First-principles data

Formula; Space group; Case; Method; Remark; Result; experiment
orthorhombic Sn2Al2Se3S; Fmm2, no. 42; -; revTPSS; -; density of states within about 0.4 eV of the Fermi level 0.281 states/eV per atom; -
Pb2MgSnTe4; P4mm; on the lattice of Pb2CdSnTe4; PET-OMat-S (machine-learned potential); without LO-TO splitting; highest zone-center phonon 182 cm⁻¹; -
hexagonal yttrium disilicide; -; +2.4% shear strain between [0001] and [1-100]; HSE06; -; "density of states within about 0.2 eV of the Fermi level 0.576 states/eV per atom; mean Fermi velocity 6.781 10⁵ m/s; energy relative to the unstrained cell 1.347 meV/atom; shear stress 1.044 GPa"; -
tetragonal In3Cu3SiSe8; P-4, no. 81; -; r2SCAN; -; formation energy -0.54 eV per atom; -
Hf2TiGeO8; C222; -; r2SCAN; -; formation energy -3.10 eV per atom; -
LiSO3F; C2/m; -0.75% biaxial strain in the (001) plane; rVV10; -; volume 12.5 Å³ per atom; unstrained LiSO3F (C2/m): volume 13.50 Å³/atom (diffraction)
cubic AlAgC4N4; P-43m, no. 215; -; PET-OMat-S (machine-learned potential); -; volume 23.8 Å³ per atom; -
orthorhombic Cu2PrB2; Fmmm, no. 69; -; PBEsol; -; "density 7.951 g/cm³; mean distance to the nearest neighbour 2.152 Å; mean distance from Cu to its 4 nearest neighbours 2.277 Å"; -
trigonal VTiHfN3; P3m1, no. 156; -1.6% biaxial strain in the (0001) plane; PBEsol; without LO-TO splitting; highest zone-center phonon 604 cm⁻¹; -
hexagonal LaKSe2; P63/mmc, no. 194; -; LDA; -; lowest optical phonon at the zone centre (negative if imaginary) 34.61 cm⁻¹; -
orthorhombic BaZnO2 (barium zincate); Cmcm, no. 63; -; r²SCAN+D3(BJ); -; formation energy -2.30 eV per atom; -
cubic GaHgRhIr; F-43m, no. 216; -; MN12-L; -; "density of states within about 0.2 eV of the Fermi level 0.341 states/eV per atom; mean Fermi velocity 6.580 10⁵ m/s"; -
W3Rh; Pm-3m; -; r2SCAN; -; volume 15.4 Å³ per atom; -
orthorhombic ordered Cd0.75Zn0.25Te; Amm2, no. 38; -3% uniaxial strain along [100]; PBE0-1/3; without LO-TO splitting; highest zone-center phonon 165 cm⁻¹; -
triclinic CdAu2GeSe2S2; P1, no. 1; -; r2SCAN; without LO-TO splitting; highest zone-center phonon 404 cm⁻¹; -
rhombohedral Al2Ga3P4Sb; R3m, no. 160; -; r2SCAN; -; formation energy -0.50 eV per atom; -